Simulation summary

- TiTa3O6 (No. 148): r2SCAN+U vibrational free energy at 50 K 66 meV per atom, vibrational free energy at 100 K 65 meV per atom, vibrational free energy at 200 K 56 meV per atom, vibrational free energy at 298 K 41 meV per atom, vibrational free energy at 600 K -43 meV per atom, vibrational free energy at 1000 K -210 meV per atom
- FeCO3 (No. 15): r2SCAN+U highest phonon frequency ω_max 1559 cm^-1, highest zone-centre LO frequency 1559 cm^-1, mean phonon frequency 557 cm^-1, first-moment Debye temperature 1068 K, largest phonon band gap 276 cm^-1, phonon zero-point energy E_ZP 103.6 meV per atom
- SrAg2V4O12 (No. 125): r2SCAN meta-GGA average LO phonon energy 49 meV
- YBiO4 (No. 88): r2SCAN + spin-orbit coupling (remark: The undoped crystal's own electrons and holes change the coefficient by 10 μV/K or more up to 10¹⁸ per cm³ at 900 K, and the second set's often at heavier doping and lower temperature too. Those values hang on the gap, and on giving electrons and holes the same relaxation time. r2SCAN usually makes a gap too narrow. HSE06 gives these bands a gap of 2.52 eV) intrinsic Seebeck coefficient at 900 K with DOS scattering -745 μV K⁻¹
- Ca2Ag3RuO6 (C2/m), at 600 K: r2SCAN meta-GGA κ_L 3.0 W m-1 K-1, isotopically pure lattice thermal conductivity 3.0 W m-1 K-1, phonon thermal conductivity for a grain size of 100 nm 2.5 W m-1 K-1, thermal diffusivity due to phonons 1.1 mm²/s, C_V/V 2.62 MJ/(m³ K), heat-capacity-weighted anharmonic phonon linewidth as a percentage of frequency 6.1
- Y2CS (No. 166): r2SCAN meta-GGA (remark: may be too low, without LO-TO splitting) highest phonon frequency ω_max 545 cm^-1
- Sn2(BF4)F3 (Pnma): r2SCAN+rVV10 highest phonon frequency ω_max 1109 cm^-1, highest zone-centre LO frequency 1107 cm^-1, mean phonon frequency 322 cm^-1, first-moment Debye temperature 617 K, largest phonon band gap 252 cm^-1, phonon zero-point energy E_ZP 59.8 meV per atom
- BaLaAlO4 (No. 19): r2SCAN meta-GGA energy above the convex hull 0.0 meV per atom, cohesive energy E_c 6.40 eV per atom, D_calc 5.83 g/cm3
- SrSnTe2 (No. 123), n-type carriers: r2SCAN + spin-orbit coupling (remark: The undoped crystal's own electrons and holes change the coefficient by 10 μV/K or more up to 10¹⁸ per cm³ at 600 K and up to 10¹⁹ at 900 K, and the second set's often at heavier doping and lower temperature too. Those values hang on the gap, and on giving electrons and holes the same relaxation time. r2SCAN usually makes a gap too narrow. HSE06 gives these bands a gap of 0.50 eV) absolute Seebeck coefficient S(T = 300 K) at doping level N = 1e+18 cm⁻³ -259 μV K⁻¹, absolute Seebeck coefficient S(T = 300 K) at doping level N = 1e+19 cm⁻³ -122 μV K⁻¹, absolute Seebeck coefficient S(T = 300 K) at doping level N = 1e+20 cm⁻³ -72 μV K⁻¹
- Cu2HgSiSe3S (Cm): r2SCAN + spin-orbit coupling (remark: The undoped crystal's own electrons and holes change the coefficient by 10 μV/K or more up to 10¹⁹ per cm³ at 600 K and up to 10²⁰ at 900 K, and the second set's often at heavier doping and lower temperature too. Those values, of which some even have their sign reversed, hang on the gap, and on giving electrons and holes the same relaxation time. r2SCAN usually makes a gap too narrow. HSE06 gives these bands a gap of 1.05 eV) σ/τ at zero doping and T = 300 K 0.0016 ×10¹⁸ per Ω m s, σ/τ at zero doping and T = 600 K 0.15 ×10¹⁸ per Ω m s, σ/τ at zero doping and T = 900 K 0.87 ×10¹⁸ per Ω m s
- C8H6CdClN3O3S (No. 4): r2SCAN+rVV10 and r2SCAN wavenumber of the most intense Raman band 1398 cm^-1, % of total integrated Raman intensity in the dominant peak 9, Raman efficiency dS/dΩ of the most intense line 86 ×10⁻⁹ per cm per sr, Raman efficiency (total) 940 ×10⁻⁹ per cm per sr, average electronic permittivity ε_el 2.94
- 3R-WS2 (R3m): r2SCAN+rVV10 average linear CTE at 100 K 4.0 10⁻⁶/K, average linear CTE at 200 K 6.1 10⁻⁶/K, average linear CTE at room temperature 6.9 10⁻⁶/K, average linear CTE at 400 K 7.3 10⁻⁶/K, average linear CTE at 500 K 7.5 10⁻⁶/K, average linear CTE at 700 K 7.7 10⁻⁶/K
- TaS2 (R-3m): r2SCAN+rVV10 V/N 20 Å3/atom [expt.: TaS2 (Fmm2): volume = 35.06 Å³/atom (diffraction)]
- Ca2FeAlO5 (No. 46): r2SCAN+U vibrational free energy at 50 K 67 meV per atom, vibrational free energy at 100 K 66 meV per atom, vibrational free energy at 200 K 58 meV per atom, vibrational free energy at 298 K 42 meV per atom, vibrational free energy at 600 K -42 meV per atom, vibrational free energy at 1000 K -209 meV per atom
- Cs3NaPb4 (No. 63): r2SCAN meta-GGA mean on-site interatomic force constant (IFC) for Cs 16 N/m, mean on-site interatomic force constant (IFC) for Na 26 N/m, mean on-site interatomic force constant (IFC) for Pb 63 N/m
- alpha-La2S3: r2SCAN+rVV10 highest phonon frequency ω_max 318 cm^-1, highest zone-centre LO frequency 318 cm^-1, mean phonon frequency 174 cm^-1, first-moment Debye temperature 334 K, largest phonon band gap 0 cm^-1, phonon zero-point energy E_ZP 32.4 meV per atom [expt.: Debye temperature = 317 K (α)]